First-principles data

## Pd3Pt2Ni3 in R3m
DFT (PBEsol) results
volume: 13.3 Å³ per atom

## rhombohedral Al2BaO6Zr in R32, at 3 GPa
DFT (PBEsol) results
volume: 10.6 Å³ per atom

## trigonal Br6CdCrK in P312
PBEsol+DMFT results
largest screened d-shell local moment in the paramagnetic phase: 3.136 μB
max. instantaneous d moment: 3.309 μB

## CeRu2As2 in I4/mmm, +2% biaxial strain in the (001) plane
r2SCAN meta-GGA results
theoretical band gap: 0.00 eV

## cubic GeV7 in Pm-3
HSE06 hybrid DFT results
Poisson's ratio (Voigt–Reuss–Hill average): 0.286
longitudinal wave speed c_L in a polycrystal: 7.119 km s⁻¹
transverse wave speed c_T in a polycrystalline solid: 3.898 km s⁻¹
θ_D from elastic constants: 548.8 K

## NbW2Mo4 in C2/m, +1.6% uniaxial strain along [001], other dimensions held
DFT (PBEsol) results
theoretical band gap: 0.00 eV

## cubic B12Yb in Fm-3m
PBEsol+D3(BJ)-ATM results
volume: 7.8 Å³ per atom
observed: volume 7.98 Å³/atom (120 K, diffraction)

## orthorhombic SnTe in Pnma, +1.8% shear strain between [010] and [001]
rev-vdW-DF2 results
strain energy per atom: 1.263 meV per atom
τ_shear: 0.699 GPa

## tetragonal ReRu2Sb in I4/mmm
HISS results
theoretical band gap: 0.00 eV

## cubic GeNi in P2_13, +1% uniaxial strain along [111]
OFR2 results
remark: doubtful: the average over energy may be far from the value at the Fermi level itself, and can even change the other way
N(E) within ~0.2 eV of E_F: 0.415 states/eV per atom

## Zr2PtS2Se4 in P3m1
HSE03 results
theoretical minimum direct band gap: 1.064 eV

## cubic InN, +4.5% shear strain between [110] and [001]
rVV10 results
strain energy per atom: 7.738 meV per atom
τ_shear: 3.390 GPa

## orthorhombic C4Cu4Lu3Y in Pmm2
GAM results
remark: doubtful: it includes the strain energy of another functional's geometry
relative energy vs. I-42m ordering: 0.065 meV per atom

## monoclinic Cd2K2SSeTe in Cm, -1.5% biaxial strain in the (001) plane
r2SCAN meta-GGA results
remark: doubtful
reciprocal of the direction-averaged inverse hole effective mass: 0.551 m_e

## tetragonal AgHfMgNb in P4mm
HSE06 hybrid DFT results
N(E) within ~0.2 eV of E_F: 0.423 states/eV per atom
average Fermi velocity: 4.907 10⁵ m/s

## monoclinic SSc4SeTe4 in Pm
HSE06+D3 results
theoretical density: 4.708 g/cm^3
mean NN distance: 2.700 angstrom
length of lattice vector a: 6.955 angstrom
cell parameter along the b axis: 4.026 angstrom
c lattice constant: 10.26 angstrom
lattice angle β of the conventional cell: 100.5 °

## Ti3Ir2PdZnIn2 in Amm2, on the lattice of Zr3Ir2PdZnIn2
r2SCAN meta-GGA results
mean NN distance: 2.622 angstrom
mean distance between the titanium site and the 13 closest atoms: 3.077 angstrom

## orthorhombic Au2GeS4Sr in I222
r2SCAN meta-GGA results
volume: 24.4 Å³ per atom

## tetragonal Ba2F6Mg in I4/mmm
HSEsol results
theoretical band gap: 8.95 eV

## monoclinic MoSe2 in P2_1/m, -3.6% biaxial strain in the (001) plane
PBEsol+DMFT results
largest screened d-shell local moment in the paramagnetic phase: 0.086 μB
max. instantaneous d moment: 1.728 μB
quasiparticle mass renormalisation: 1.055

## CoPt3 in Pm-3m
DFT (PBEsol) results
N(E) within ~0.2 eV of E_F: 1.334 states/eV per atom
average Fermi velocity: 3.169 10⁵ m/s
spin polarization near E_F: -44.37 %
polycrystalline shear modulus in the Voigt-Reuss-Hill approximation: 105.2 GPa
Young's modulus (Voigt–Reuss–Hill average): 278.9 GPa
second-order elastic constant C11: 367.4 GPa
observed: C11 297 GPa (L12 ordered (Cu3Au type), single crystal, 300 K, inelastic neutron scattering)

## trigonal Br6HgSbTl in P312
DFT (PBEsol) results
remark: without LO-TO splitting
highest-frequency Γ mode without LO–TO splitting: 156 1/cm

## RbKZnSe in F-43m
AM05 results
m_e*: 0.43 m_e

## orthorhombic CoRu2 in Cmcm
HSE06 hybrid DFT results
theoretical band gap: 0.00 eV